formula & space group & case & theory & mean atomic volume [A^3/atom] & expt. \\
\hline
bismuth(III) selenide & #62 & -1% biaxial strain parallel to (100) & PBE+D3(BJ) & 27 & unstrained Bi2Se3 (Pnma): volume = 28.11 Å³/atom (diffraction) \\
As3Se2S & #164 & at a pressure of 5 GPa & PBE+D3(BJ) & 19 & - \\
MoSiC2 & #156 & at a pressure of 16 GPa & PET-MAD-S 1.6 (machine-learned potential) & 11 & - \\
Ti2C & Fd-3m & +1% biaxial strain in the (001) plane & GFN1-xTB (tight binding) & 13 & - \\
Ga4PAs3 & P-43m & - & GFN1-xTB (tight binding) & 24 & - \\
ordered InSe0.75S0.25 & #221 & under uniaxial strain of +3% in the [111] direction & LDA & 23 & - \\
Ta2Ru2IrCo3 & #12 & - & MACE-MPA-0 (machine-learned potential) & 14 & - \\
ThCu2Sn2 & #129 & -1% biaxial strain parallel to (001) & r²SCAN & 21 & - \\
Ge3Si3N8 & Pm & +0.75% biaxial strain in the (001) plane & MACE-MPA-0+D3(BJ) (machine-learned potential) & 12 & - \\
PTO & #160 & - & GGA-PBE & 13 & PbTiO3 (P4mm): volume = 12.62 Å³/atom (298 K, diffraction) \\
ordered Cd0.5Zn0.5Cl2 & #12 & +1.2% biaxial strain parallel to (100) & PBE+D3(BJ) & 23 & - \\
In6N5P & #8 & - & GFN1-xTB (tight binding) & 19 & - \\
ordered W0.5Mo0.5O3 & #35 & - & r²SCAN & 14 & - \\
YLuV2O8 & #119 & +2% biaxial strain parallel to (001) & PET-OMAD-S+D3(BJ) (machine-learned potential) & 13 & - \\
BaPbSn2O6 & Pmm2 & at 8 GPa & CHGNet 0.3.0 (machine-learned potential) & 14 & - \\
anti-CdCl2-type caesium oxide & #166 & at a pressure of 1.5 GPa & PET-OMat-S (machine-learned potential) & 32 & Cs2O (R-3m) at ambient pressure: volume = 33.10 Å³/atom (diffraction) \\
Ge2Ga2Te5 & #164 & - & rVV10 & 29 & - \\
novgorodovaite (CaCH2O3Cl) & - & - & GGA-PBE & 12 & volume = 11.88 Å³/atom (diffraction) \\
Fe8Co7Ni & #123 & +1% biaxial strain parallel to (001) & GGA-PBE & 12 & - \\
beta-NaFeO2-type zinc germanium nitride & - & - & r²SCAN & 11 & volume = 11.40 Å³/atom (diffraction) \\
beryllium chloride & #164 & - & PBE+D3(BJ) & 17 & BeCl2 (Ibam): volume = 22.58 Å³/atom (diffraction) \\
YAl2Si2 & #164 & - & WC & 20 & volume = 20.06 Å³/atom (diffraction) \\
ordered GeS0.25Se0.75 & #6 & -2% biaxial strain parallel to (001) & rev-vdW-DF2 & 22 & - \\
MgZn2HgSe4 & #25 & +1% biaxial strain parallel to (001) & r²SCAN & 25 & - \\